DFT results

Q: What does rVV10 give for cubic WO₃ (tungstic oxide) (Pm3̄m)?
A: The mean atomic volume is 14.3 Å³/atom.
Experiment gives WO3 (P21/c) a volume of 13.22 Å³/atom (diffraction).

Task: estimate the PET-OMat-S (machine-learned potential) result for orthorhombic LiC (Immm).
Answer: mean atomic volume 11.7 Å³/atom
In the lab, LiC (Immm) shows a volume of 11.99 Å³/atom (diffraction).

Task: estimate the PET-MAD-S 1.6 (machine-learned potential) result for monoclinic TiO (C2/m).
Answer: mean atomic volume 10.6 Å³/atom
Measurements on it find a volume of 10.80 Å³/atom (diffraction).

Task: estimate the GGA-PBEsol result for trigonal CoPt₂Ni₂Si₄ (P3m1) (uniaxial strain ∥ [0001]: -1%).
Answer: mean atomic volume 13.7 Å³/atom

Task: estimate the LDA result for monoclinic Sn₄S₅Se₂Te (Cm) (+2.25% biaxial strain parallel to (001)).
Answer: mean atomic volume 25.6 Å³/atom

Q: What does GGA-PBEsol give for trigonal Si₃Ge₂Sn (P3m1) (+1.2% biaxial strain parallel to (0001))?
A: The mean atomic volume is 23.7 Å³/atom.

Task: estimate the GGA-PBE result for hexagonal ordered Pd₂Ge₀.₅Si₀.₅ (P6̄).
Answer: mean atomic volume 14.9 Å³/atom

Q: What does SevenNet-l3i5 (machine-learned potential) give for monoclinic ordered Hf₀.₅Ti₀.₅N (C2/m)?
A: The mean atomic volume is 10.8 Å³/atom.

Q: What does GGA-PBEsol give for orthorhombic CoNi₃Si₈ (Pmmm) (P = 15 GPa)?
A: The mean atomic volume is 11.9 Å³/atom.

Q: What does GGA-PBE give for Ir2PtNiAl4 (Pm)?
A: The mean atomic volume is 14.0 Å³/atom.

Task: estimate the PET-OMat-S (machine-learned potential) result for monoclinic Ti₃TaSi₃Ge (Pm).
Answer: mean atomic volume 15.4 Å³/atom

Task: estimate the r²SCAN result for tetragonal MnPt₅Ni₆ (P4/mmm) (-1% biaxial strain parallel to (001)).
Answer: mean atomic volume 12.9 Å³/atom

Q: What does GGA-PBEsol give for monoclinic InGaAl₂N₄ (Pm)?
A: The mean atomic volume is 11.9 Å³/atom.

Q: What does GGA-PBEsol give for tetragonal CaCoNiAs₂ (I4̄m2) (-2% biaxial strain parallel to (110))?
A: The mean atomic volume is 15.7 Å³/atom.

Q: What does GGA-PBEsol give for tetragonal Ti₂Ag (I4/mmm) (+2% biaxial strain parallel to (001))?
A: The mean atomic volume is 16.8 Å³/atom.

Task: estimate the SevenNet-0 (machine-learned potential) result for tetragonal InGa₂PBi₂ (I4̄m2) (uniaxial strain ∥ [100]: -1%).
Answer: mean atomic volume 30.1 Å³/atom